DFT results

Calculations on BaYPt4 (F-43m, no. 216) with r2SCAN yield a volume per atom of 19.9 Å3/atom.
With SevenNet-0 (machine-learned potential), we obtain for Nb2Mo2CN2 (Imm2) a volume per atom of 11.9 Å3/atom.
Calculations on FeCoMn4 (P21/m) with r2SCAN (remark: doubtful) yield a volume per atom of 13.2 Å3/atom.
Calculations on Sc5NbRu8In2 (P2/m) with r2SCAN yield a volume per atom of 16.2 Å3/atom.
Calculations on L12 VRh3 with LDA yield a volume per atom of 13.0 Å3/atom. As measured, it has a volume of 13.66 Å³/atom (diffraction).
With PET-OMat-S (machine-learned potential), we obtain for L21 NbCo2Al (at a pressure of 8 GPa) a volume per atom of 12.8 Å3/atom.
Calculations on Ag2CuSn (P4/mmm, no. 123) with HSE06 yield a volume per atom of 17.8 Å3/atom.
Calculations on Zr5Al2Ge3 (R-3m, no. 166) with r2SCAN yield a volume per atom of 21.4 Å3/atom.
Calculations on Ag2CoAu9 (C2/m) with PBEsol yield a volume per atom of 16.5 Å3/atom.
With r2SCAN, we obtain for K2ScInO4 (P-6m2, no. 187) (+2% isotropic strain within the (0001) plane) a volume per atom of 14.6 Å3/atom.
With PET-OMat-S (machine-learned potential), we obtain for Sc5Ag4Al (P4/mmm) (+0.75% biaxial strain in the (100) plane) a volume per atom of 20.2 Å3/atom.
Calculations on BaSrCl4 (P4/mmm, no. 123) with HSE06 yield a volume per atom of 30.9 Å3/atom.
Calculations on CaLa3Pt2Si2 (Cm, no. 8) with r2SCAN yield a volume per atom of 25.5 Å3/atom.
Calculations on chalcopyrite CuAlSe2 (I-42d) (-1.5% biaxial strain in the (100) plane) with HSE06 yield a volume per atom of 21.6 Å3/atom. Measurements on unstrained CuAlSe2 (I-42d) find a volume of 21.54 Å³/atom (diffraction).
With rVV10, we obtain for C6H2Cl2O4 (P21/c, no. 14) (+2% isotropic strain within the (001) plane) a volume per atom of 12.3 Å3/atom. In the lab, unstrained C6H2Cl2O4 (P21/c) shows a volume of 12.31 Å³/atom (100 K, diffraction).
Calculations on HfNbCGe (P-3m1, no. 164) with r2SCAN yield a volume per atom of 15.0 Å3/atom.